Computed values

Q: What does DFT (r2SCAN) give for BiBaSe3 in P-1?
A: The unit cell dimension a is 5.841 angstrom, the lattice parameter b is 8.149 angstrom and the c lattice constant is 8.359 angstrom.

Q: What does r²SCAN+D3(BJ) give for AlInSe3 in Cc?
A: The unit cell dimension a is 3.923 angstrom, the lattice parameter b is 20.30 angstrom and the c lattice constant is 6.434 angstrom.

Task: estimate the DFT (r2SCAN) result for an Ag-on-Cu substitution (Ag_Cu) in AlCu2Ti in Fm-3m (1 out of 16).
Answer: unit cell dimension a 6.010 angstrom, average bond length at the dopant site (8 nearest neighbors) 2.674 angstrom and change in average atomic volume 1.488 %

Task: estimate the DFT (r2SCAN) result for an Y-on-La substitution (Y_La) in AlZnLa in P4/nmm (25% Y doping).
Answer: unit cell dimension a 4.258 angstrom, average bond length at the dopant site (9 nearest neighbors) 3.168 angstrom and change in average atomic volume -3.498 %

Task: estimate the DFT (r2SCAN) result for AlCu5Ni6 in Immm.
Answer: unit cell dimension a 3.581 angstrom, lattice parameter b 6.884 angstrom and c lattice constant 10.70 angstrom

Task: estimate the DFT (r2SCAN) result for a Ge-on-C substitution (Ge_C) (next to 6 Zr) in Zr3Hf3C2N4 in P3m1 (1 out of 6).
Answer: unit cell dimension a 3.286 angstrom, c lattice constant 16.10 angstrom, average bond length at the dopant site (6 nearest neighbors) 2.511 angstrom and change in average atomic volume 3.103 %

Task: estimate the DFT (r2SCAN) result for NiZrGe in P4/nmm.
Answer: unit cell dimension a 3.840 angstrom, c lattice constant 6.422 angstrom, mass density 7.805 g cm⁻³, mean NN distance 2.556 angstrom and shortest interatomic distance 2.449 angstrom

Q: What does DFT (r2SCAN) give for Ga substituting for In (5-fold site) in Cd3In2O6 in R3m (1 in 6)?
A: The unit cell dimension a is 3.510 angstrom, the c lattice constant is 45.17 angstrom, the average bond length at the dopant site (5 nearest neighbors) is 1.931 angstrom and the change in average atomic volume is -2.440 %.

Task: estimate the DFT (r2SCAN) result for Sn4Ag2Ni3Pd3 in P2/m.
Answer: unit cell dimension a 5.576 angstrom, lattice parameter b 4.480 angstrom and c lattice constant 7.765 angstrom

Task: estimate the DFT-PBEsol result for a Sn-on-Sb substitution (Sn_Sb) in AuMgSb in I-4m2 (25% Sn doping, -2% biaxial strain in the (001) plane).
Answer: unit cell dimension a 4.470 angstrom, c lattice constant 6.562 angstrom, average bond length at the dopant site (4 nearest neighbors) 2.758 angstrom and change in average atomic volume -0.953 %

Q: What does DFT (r2SCAN) give for In3CuNi in P3m1?
A: The unit cell dimension a is 4.463 angstrom and the c lattice constant is 5.291 angstrom.

Task: estimate the DFT (r2SCAN) result for InAgAuPd in I-4m2.
Answer: unit cell dimension a 4.227 angstrom, c lattice constant 7.790 angstrom, mass density 12.55 g cm⁻³, mean NN distance 2.874 angstrom and shortest interatomic distance 2.874 angstrom

Task: estimate the DFT (r2SCAN) result for Bi substituting for Te (next to 1 Al) in LaAlTe2 in Pm (1 in 12).
Answer: unit cell dimension a 4.510 angstrom, lattice parameter b 4.425 angstrom, c lattice constant 6.388 angstrom, average distance from the dopant site to its nearest neighbor 2.716 angstrom and change in average atomic volume 0.383 %

Task: estimate the DFT (r2SCAN) result for a Fe-on-vanadium substitution (Fe_V) (site 1 of 3) in V3HfO8 in Pmmm (1 out of 9).
Answer: unit cell dimension a 3.040 angstrom, lattice parameter b 6.432 angstrom, c lattice constant 6.468 angstrom, average bond length at the dopant site (6 nearest neighbors) 2.007 angstrom and change in average atomic volume 0.194 %

Q: What does DFT (r2SCAN) give for Nb2O5 in P-1?
A: The unit cell dimension a is 3.823 angstrom, the lattice parameter b is 3.976 angstrom, the c lattice constant is 6.728 angstrom, the mass density is 4.501 g cm⁻³, the mean NN distance is 1.857 angstrom and the mean bond length at the Nb site for 6-fold coordination is 2.010 angstrom.
As measured, Nb2O5 (phase not stated) has a density of 4.55 g/cm³.

Q: What does DFT-PBEsol give for a Ni-on-Cr substitution (Ni_Cr) in FeCrAs in P-62m (1 out of 9) (remark: not the ground state)?
A: The unit cell dimension a is 5.942 angstrom, the c lattice constant is 3.590 angstrom, the average bond length at the dopant site (15 nearest neighbors) is 2.780 angstrom and the change in average atomic volume is -0.032 %.

Task: estimate the DFT-PBEsol result for GdCrO4 in I41/amd.
Answer: unit cell dimension a 7.163 angstrom, c lattice constant 6.256 angstrom, mass density 5.654 g cm⁻³, mean NN distance 1.799 angstrom and shortest interatomic distance 1.692 angstrom
When it is measured, a = 7.204, c = 6.315 Å (diffraction).

Task: estimate the DFT (r2SCAN) result for AlTi2C in R3m.
Answer: unit cell dimension a 3.050 angstrom, c lattice constant 20.66 angstrom, mass density 4.033 g cm⁻³, mean NN distance 2.297 angstrom and shortest interatomic distance 2.092 angstrom
In experiments on AlTi2C (211 MAX phase, P63/mmc), the density is 4.1 g/cm³.

Task: estimate the DFT (r2SCAN) result for a Si-on-Al substitution (Si_Al) (site 1 of 3) in Al6Fe in Cmcm (1 out of 24).
Answer: unit cell dimension a 7.332 angstrom, lattice parameter b 6.450 angstrom, c lattice constant 8.605 angstrom, average bond length at the dopant site (11 nearest neighbors) 2.680 angstrom and change in average atomic volume -0.891 %

Q: What does r²SCAN+rVV10 give for MnRhSe4 in P2/m?
A: The unit cell dimension a is 5.316 angstrom, the lattice parameter b is 3.650 angstrom, the c lattice constant is 6.189 angstrom, the mass density is 6.551 g cm⁻³, the mean NN distance is 2.482 angstrom and the β angle of the conventional unit cell is 90.27 degrees.

Task: estimate the DFT (r2SCAN) result for Pt2MoSi3 in Pmc21.
Answer: unit cell dimension a 3.485 angstrom, lattice parameter b 9.207 angstrom and c lattice constant 5.504 angstrom
In the lab, it shows a = 3.484, b = 9.151, c = 5.482 Å (293 K, diffraction, on the paper's own axes).

Task: estimate the HSE06+D3 result for MgSbSe3 in R-3.
Answer: unit cell dimension a 6.665 angstrom, c lattice constant 21.04 angstrom, mass density 4.714 g cm⁻³, mean NN distance 2.536 angstrom and mean bond length at the Sb site for 4-fold coordination 2.538 angstrom

Q: What does DFT (r2SCAN) give for Al4As3Sb in Cm?
A: The unit cell dimension a is 13.47 angstrom, the lattice parameter b is 8.185 angstrom, the c lattice constant is 9.776 angstrom and the β angle of the conventional unit cell is 133.5 degrees.

Task: estimate the hybrid DFT (HSE06) result for chalcopyrite AlAgSe2 in I-42d.
Answer: unit cell dimension a 6.012 angstrom and c lattice constant 10.98 angstrom
As measured, AlAgSe2 (I-42d) has a = 5.968, c = 10.77 Å (chalcopyrite, 298 K).

Q: What does hybrid DFT (HSE06) give for Se substituting for Si in orthorhombic BeSiN2 in Pna21 (1 in 8)?
A: The unit cell dimension a is 4.978 angstrom, the lattice parameter b is 5.745 angstrom, the c lattice constant is 4.760 angstrom, the average bond length at the dopant site (4 nearest neighbors) is 2.007 angstrom and the change in average atomic volume is 2.766 %.

Task: estimate the DFT (r2SCAN) result for a F-on-O substitution (F_O) (next to 3 Cd and 1 Cu) in Zn2CdCuO4 in P3m1 (6.25% F doping).
Answer: unit cell dimension a 3.279 angstrom, c lattice constant 11.09 angstrom, average bond length at the dopant site (4 nearest neighbors) 2.250 angstrom and change in average atomic volume 0.916 %

Task: estimate the DFT-PBEsol result for a Ta-on-Al substitution (Ta_Al) (4-fold site) in Al2Ca2O5 in Ima2 (1 out of 8).
Answer: unit cell dimension a 14.73 angstrom, lattice parameter b 5.327 angstrom, c lattice constant 5.277 angstrom, average bond length at the dopant site (4 nearest neighbors) 1.923 angstrom and change in average atomic volume 2.361 %

Task: estimate the DFT (r2SCAN) result for SnSi7Ge8 in C2.
Answer: unit cell dimension a 7.940 angstrom, lattice parameter b 11.23 angstrom and c lattice constant 7.937 angstrom

Task: estimate the DFT (r2SCAN) result for Mg10Zn3Ga3 in P-62m.
Answer: unit cell dimension a 7.966 angstrom and c lattice constant 5.673 angstrom

Q: What does DFT (r2SCAN) give for Zn substituting for Cu (4-fold site) in Ba2Cu3O5 in C2/m (1 in 15)?
A: The unit cell dimension a is 5.504 angstrom, the lattice parameter b is 18.33 angstrom, the c lattice constant is 3.782 angstrom, the average bond length at the dopant site (4 nearest neighbors) is 2.012 angstrom and the change in average atomic volume is 0.633 %.

Task: estimate the DFT (r2SCAN) result for Pd2ZrSb in P63/mmc.
Answer: unit cell dimension a 4.450 angstrom and c lattice constant 8.715 angstrom

Q: What does DFT (r2SCAN) give for ScPtAg in P21/m?
A: The unit cell dimension a is 4.520 angstrom, the lattice parameter b is 5.460 angstrom, the c lattice constant is 4.915 angstrom, the mass density is 10.73 g cm⁻³, the mean NN distance is 2.744 angstrom and the mean bond length at the Sc site for 11-fold coordination is 2.945 angstrom.